Computed values

Compound & Symmetry & Case & Functional & Coherence fraction κ_C/κ_L at room temperature (MLIP, BTE) [%] & Fraction of the scattering of heat-carrying phonons arising from four-phonon (4ph) processes at room temperature in a Boltzmann transport calculation with a machine learning interatomic potential (MLIP) [%] & Phonon mean free path at 50% cumulative lattice thermal conductivity at room temperature (BTE, machine-learning potential) [nm] & Lattice thermal conductivity along the a axis at room temperature from the Boltzmann transport equation with a machine learning interatomic potential [W/(m K)] & κ_ph,b (300 K, MLIP + BTE) [W/(m K)] & Lattice thermal conductivity κ_L in the c direction at room temperature from the phonon BTE with a machine learning interatomic potential [W/(m K)] & experiment \\
\hline
PtGa2GeS4 & P1 & temperature: 300 & Boltzmann equation in PET-MAD, on a structure that the potential relaxed and DFT didn't & 0.00 & 4.0 & 122.6 & 11.60 & 11.99 & 9.78 & - \\
ordered In₀.₂₅Ga₀.₇₅N & P-43m & temperature: 300 & Boltzmann equation in PET-MAD, on a structure that the potential relaxed and DFT didn't & 1.00 & 5.0 & 226.4 & 92.74 & 92.74 & 92.74 & In0.25Ga0.75N (alloy, P63mc): thermal conductivity 2.8 W/(m K) (film, 608 nm, 295 K, time-domain thermoreflectance) \\
MoZn₂CuO₄ & P-3m1 & temperature: 300 & Boltzmann equation in PET-OMat, on a structure that the potential relaxed and DFT didn't & 0.45 & 9.3 & 88.9 & 32.19 & 32.19 & 17.44 & - \\
Cd₂CuK₃O₄ & P2₁/c & temperature: 300 & Boltzmann equation in PET-MAD, on a structure that the potential relaxed and DFT didn't & 29.54 & 14.3 & 6.8 & 1.02 & 0.88 & 1.25 & - \\
AlAgO₂ & R-3m & temperature: 300 & Boltzmann equation in PET-MAD, on a structure that the potential relaxed and DFT didn't & 0.35 & 10.3 & 47.9 & 47.65 & 47.65 & 39.41 & - \\
Sr5Fe4SO14 & P1 & temperature: 300 & Boltzmann equation in PET-OMat, on a structure that the potential relaxed and DFT didn't & 59.71 & 19.8 & 1.8 & 0.97 & 1.04 & 0.80 & - \\
IrCuO₂ & R-3m & temperature: 300 & Boltzmann equation in PET-MAD, on a structure that the potential relaxed and DFT didn't & 0.66 & 19.5 & 36.6 & 20.53 & 20.53 & 19.48 & - \\
Bi₃NiCoHf₂Ca & P3m1 & temperature: 300 & Boltzmann equation in PET-MAD, on a structure that the potential relaxed and DFT didn't & 2.00 & 6.0 & 46.6 & 4.86 & 4.86 & 2.79 & - \\
Zn₂AsI & I-42d & temperature: 300 & Boltzmann equation in PET-MAD, on a structure that the potential relaxed and DFT didn't & 22.46 & 21.9 & 9.9 & 0.79 & 0.79 & 0.88 & - \\
YBO₃ & R-3c & temperature: 300 & Boltzmann equation in PET-MAD, on a structure that the potential relaxed and DFT didn't & 5.46 & 7.3 & 15.3 & 6.70 & 6.70 & 7.31 & - \\
Rb2WO2F4 & Cm & temperature: 300 & Boltzmann equation in PET-MAD, on a structure that the potential relaxed and DFT didn't & 25.00 & 21.0 & 4.6 & 0.73 & 0.75 & 0.65 & - \\
Pt₃CaO₆ & Cmmm & temperature: 300 & Boltzmann equation in PET-MAD, on a structure that the potential relaxed and DFT didn't & 0.49 & 4.1 & 176.3 & 45.79 & 34.29 & 53.92 & - \\
MgLaIO₆ & P312 & temperature: 300 & Boltzmann equation in PET-MAD, on a structure that the potential relaxed and DFT didn't & 2.60 & 6.6 & 35.8 & 7.52 & 7.52 & 6.63 & - \\
Ga₂MgGeN₄ & I-4 & temperature: 300 & Boltzmann equation in PET-MAD, on a structure that the potential relaxed and DFT didn't & 0.21 & 2.1 & 266.6 & 83.71 & 83.71 & 82.86 & - \\
SnHfO₄ & Cmmm & temperature: 300 & Boltzmann equation in PET-MAD, on a structure that the potential relaxed and DFT didn't & 0.67 & 3.6 & 68.7 & 24.67 & 26.57 & 44.67 & - \\
AgCuP₄ & P2₁ & temperature: 300 & Boltzmann equation in PET-MAD, on a structure that the potential relaxed and DFT didn't & 19.00 & 14.0 & 6.5 & 0.65 & 0.98 & 0.96 & - \\